Simulation summary

| Compound | Symmetry | Case | measured | Functional | Average volume per atom [Å3/atom] |
|---|---|---|---|---|---|
| HgZn$_8$ | I4/mmm | - | - | HSE06 hybrid DFT | 16.1 |
| PdPtTi$_6$ | Pm$\bar{3}$ | - | - | SCAN+rVV10 | 15.7 |
| ZnCd4S2Se3 | R3m | - | - | HSE06 hybrid DFT | 26.4 |
| CuGaRu | P4/nmm | - | - | GGA-PBEsol | 12.9 |
| CuHg2GaTe2S2 | P1 | - | - | GAM | 28.9 |
| SrAl2C2 | P-3m1 | - | - | LAK | 14.2 |
| ordered Ga$_{0.25}$Al$_{0.75}$N | R$\bar{3}$m | +0.75% uniaxial strain along [1-100] | - | PET-OMat-S (machine-learned potential) | 8.8 |
| Al$_4$AsB$_2$P$_5$ | P3m1 | +1.5% biaxial strain in the (0001) plane | - | AM05 | 18.3 |
| RhV | Cmmm | - | RhV (P4/mmm): volume 13.58 Å³/atom (diffraction) | TM | 13.4 |
| AgHf$_2$Zr | P4/mmm | - | - | HISS | 21.5 |
| Ag$_3$La$_2$Pt | Pmm2 | - | - | GGA-PBEsol | 23.2 |
| HfNbRuZn | I4/mmm | - | - | HSE06 hybrid DFT | 16.6 |